Within SevenNet-0 (machine-learned potential), As2 Ga4 Ge1 Se1 in I-42m is found to have a formation energy from the elements of -0.31 eV/atom.

ordered Mg0.5Zn0.5S0.25Se0.75 in P3m1 (+1% [11-20] uniaxial strain) was studied in DFT-r2SCAN, where its minimum optical phonon frequency ω_min at the Γ point (imaginary modes negative) equals 40.43 1/cm, its average ε∞ equals 5.064 and its directionally averaged long-wavelength refractive index equals 2.250.

Measurements on unstrained NaMnCl3 (R-3) find a volume of 23.36 Å³/atom (diffraction). Within SevenNet-l3i5 (machine-learned potential), sodium manganese trichloride (NaMnCl3) in R-3 (-1.5% isotropic strain within the (11-20) plane) is found to have a volume of 23.6 Å3/atom.

Within PET-OMat-S (machine-learned potential), ordered PbHf0.5Zr0.5O3 in P1 (remark: without LO-TO splitting) is found to have a highest-frequency Γ mode without LO–TO splitting of 755 1/cm.

When unstrained YAlO3 (P63/mmc) is measured, the volume is 12.34 Å³/atom (diffraction). Within DFT-r2SCAN, YAP (yttrium orthoaluminate) (-2.4% isotropic strain within the (001) plane) is found to have a volume of 9.9 Å3/atom.

Within DFT-r2SCAN, wurtzite CdS in P63mc (-1% uniaxial strain along [1-100]) is found to have an energy difference ΔE with respect to the unstrained lattice of 0.454 meV/atom and a σ (uniaxial, tension positive) of -0.466 GPa.

Co3Si in P63/mmc (-1.2% uniaxial strain along [0001]) was studied in GFN1-xTB (tight binding), where its minimum optical phonon frequency ω_min at the Γ point (imaginary modes negative) equals 96.64 1/cm.

strontium carbonate (SrCO3) in C2/m was studied in TASK, where its computed direct gap Eg,dir equals 6.595 eV.

Hf1 Nb4 in R-3m was studied in HSE12, where its bulk modulus K equals 159 GPa.

Within DFT-r2SCAN, Ge2 Ir2 La1 Mg1 in P-3m1 is found to have a ρ of 10.17 g/cm^3, a mean nearest-neighbour (NN) spacing of 2.665 Å, a cell parameter a of 4.314 Å, a unit-cell parameter c of 7.018 Å and an average distance from the Ir site to its 7 nearest neighbors of 2.605 Å.

Within GLLB-SC, ordered Sn0.25Si0.75 in P-4m2 is found to have a computed direct gap Eg,dir of 0.779 eV.

Within vdW-DF2, Al6C3TeS2 in C2 (remark: doubtful: it includes the strain energy of another functional's geometry) is found to have an Al2CS–Al2CTe mixing energy (P-4m2 endmembers as reference) of 34.74 meV/atom.

Within DFT-r2SCAN, Al2 Hf2 Mo3 Ta1 in C2 is found to have a ρ of 10.68 g/cm^3, a mean nearest-neighbour (NN) spacing of 2.626 Å, a cell parameter a of 7.262 Å, a unit-cell edge length b of 7.321 Å, a unit-cell parameter c of 5.147 Å and a β (conventional cell) of 90.38 °.

CaCdF4 in I41/amd was studied in DSH, where its computed direct gap Eg,dir equals 9.889 eV.

Within DFT-PBEsol, rutile ruthenium dioxide (-1.5% isotropic strain within the (001) plane) is found to have a minimum optical phonon frequency ω_min at the Γ point (imaginary modes negative) of 171.7 1/cm.

Cd3 Cl1 I2 P1 in Pm was studied in HSE12s, where its minimum optical phonon frequency ω_min at the Γ point (imaginary modes negative) equals 25.64 1/cm.

Within DFT-r2SCAN, Ca2 Mg1 Te3 in Immm is found to have a computed band gap Eg of 2.14 eV.

B1 N1 Zr3 in R32 was studied in DFT-r2SCAN, where its ab-plane electron-phonon resistivity at room temperature equals 145.8 μΩ cm, its c-axis electron-phonon resistivity at room temperature equals 92.60 μΩ cm, its electron-phonon coupling parameter equals 0.688 and its electronic mean free path at room temperature equals 1.952 nm.

O2 Sc2 Se1 in P-3m1 was studied in SevenNet-l3i5 (machine-learned potential), where its minimum optical phonon frequency ω_min at the Γ point (imaginary modes negative) equals 114.0 1/cm.

Within BEEF-vdW, Ag2 Al1 La2 Si1 in P3m1 is found to have a formation energy from the elements of -0.41 eV/atom.

Al2 Au1 Cu1 O4 in P-6m2 (1:1 superlattice) was studied in mBJ, where its computed band gap Eg equals 1.36 eV.

Cu2 Mg3 Sr1 in P6/mmm (in the SrMg3Ag2 lattice) was studied in HSE12, where its DOS within ~0.2 eV of EF equals 0.415 states/eV per atom.

Mo2 Ni1 Ru3 in P-6m2 was studied in DFT (LDA) (remark: doubtful: it includes the strain energy of another functional's geometry), where its formation energy from the elements equals 0.11 eV/atom.

Ba2 Mn1 O6 Zr1 in Fm-3m was studied in r2SCAN+rVV10 (remark: not the ground state), where its formation energy from the elements equals -3.18 eV/atom.

Within WC, Ba1 Br1 Lu1 O6 in P312 is found to have a formation energy from the elements of -1.64 eV/atom.

Within DFT-HSE06, C1 Mo2 N2 Zr1 in I4mm (remark: doubtful: it includes the strain energy of another functional's geometry) is found to have a formation energy from the elements of -0.55 eV/atom.

Within DFT-HSE06, ordered Mg0.4Hg0.2Zn0.4Se in R3m (in the Mg2HgZn2S5 lattice) is found to have a computed direct gap Eg,dir of 1.949 eV.

Within HSE06+BSE, As2 Ba1 Ge1 O8 in C2/m (+1% isotropic strain within the (001) plane) is found to have a lowest direct exciton binding energy of 0.765 eV, an optical gap (lowest bright exciton) of 4.402 eV and a refractive index at λ = 589 nm from the Bethe–Salpeter equation of 1.847.

Pt5Au in P4/mmm (at 10 GPa) was studied in DFT-HSE06, where its volume equals 15.0 Å3/atom.

ZrCuAg2 in I-4m2 was studied in optB88-vdW, where its DOS within ~0.2 eV of EF equals 0.816 states/eV per atom and its mean carrier speed at the Fermi energy equals 3.939 10⁵ m/s.

Within DFT-HSE06, Co4 Gd1 La1 Lu2 Si4 in Imm2 (remark: doubtful: it relaxed to a cell whose proportions differ from the given one's by over 8%) is found to have a formation energy from the elements of -0.60 eV/atom.

ordered In0.5Al0.5S in C2/m was studied in DFT-PBEsol, where its volume equals 24.7 Å3/atom.